HSE06 gives InSbSeS2 (space group No. 62) a computed smallest direct band-gap energy E_g,dir of 1.91 eV. r2SCAN predicts that TaAsO5 (space group No. 2) has a net magnetization of 0.00 μB/atom. Boltzmann equation in the hybrid HSE06 predicts that ordered BeTe0.8Se0.2 (space group No. 160) (temperature: 300) has a direction-averaged lattice thermal conductivity κ_lat at 300 K from the HSE06 phonon BTE of 49.24 W/m-K, a lowest directional lattice thermal conductivity at 300 K from the Boltzmann transport equation with HSE06 of 36.80 W/m-K, an anisotropy factor κ_lat(max)/κ_lat(min) at T = 300 K from the BTE with the HSE06 hybrid functional of 1.51, an avg. phonon linewidth/frequency (300 K, BTE, HSE06) of 0.36 % and a relative weight of the Wigner coherence term in κ_lat at 300 K (BTE with the HSE06 hybrid functional) of 0.28 %. HSE06 predicts that ZnSi2S (space group No. 160) has a V/N of 20.2 Å³ per atom. r2SCAN predicts that Pt2InBi (space group P-6m2) has a shear modulus of 40 GPa and a Young's modulus (Y) of 108 GPa. r2SCAN gives Hf4ZrAl3C7 (space group P63/mmc) a minimum plasma frequency over all directions of 0.33 eV, a maximum directional plasma frequency ω_p,max of 3.73 eV, an a-axis plasma energy ħω_p of 3.73 eV, a plasma frequency ω_p along b of 3.73 eV, a plasma frequency for light polarized along c of 0.33 eV and an RMS Fermi velocity v_F,rms of 8.33 10⁵ m/s. Experiment gives HfO2 (monoclinic, P21/c) a smallest direct gap of 5.61 eV (powder, 300 K, diffuse reflectance). Experiment gives HfO2 (phase not stated) a density of 10.2 g/cm³. HSE06 predicts that t-HfO2 has a computed smallest direct band-gap energy E_g,dir of 6.42 eV, a crystal density of 10.54 g/cm3 and a decomposition energy ΔE_d (compound minus competing phases) of 50 meV/atom. r2SCAN predicts that Ni9In7Ga2 (space group P6/mmm) has a crystal density of 8.35 g/cm3, a crystal binding energy relative to isolated atoms of 3.84 eV atom⁻¹ and a DOS at the Fermi level of 0.407 per eV per atom. HSE06 predicts that Y3Ag3Sb4 (space group No. 220) has a computed smallest direct band-gap energy E_g,dir of 1.08 eV. In the lab, HfSiO4 (I41/amd) shows a volume of 10.73 Å³/atom (diffraction). r²SCAN, at 300 K with vibrations predicts that hafnon (HfSiO4) has a r2SCAN volume at 300 K including vibrational effects of 10.85 Å³ per atom. r2SCAN gives Ni6Si2B (space group No. 189) a formation energy from the elements of -0.47 eV atom⁻¹. r2SCAN predicts that Ni2In2GaSnO8 (space group No. 8) has a V/N of 12.0 Å³ per atom. r²SCAN0 gives Ca5Hg6O11 (space group No. 63) a net magnetization of 0.00 μB/atom. r2SCAN predicts that W2Tc5Ge2 (space group No. 139) has an α²F-weighted log-average phonon energy from r2SCAN of 16.8 meV, a λ_L (clean limit, r2SCAN) of 55 nm, a coherence length ξ of the defect-free superconductor calculated with the r2SCAN functional of 46 nm, a superconducting gap variation over the Fermi surface (r2SCAN) of 70 % and a r2SCAN-calculated λ × mean-squared phonon energy of 296 meV². r²SCAN+U gives MgBeO2 (space group P3m1) a computed VBM–CBM gap of 5.49 eV. HSE06 predicts that Cs2Nd2(SeO3)(TeO3)I4 (space group No. 6) has a crystal density of 4.37 g/cm3 and a decomposition energy ΔE_d (compound minus competing phases) of 22 meV/atom.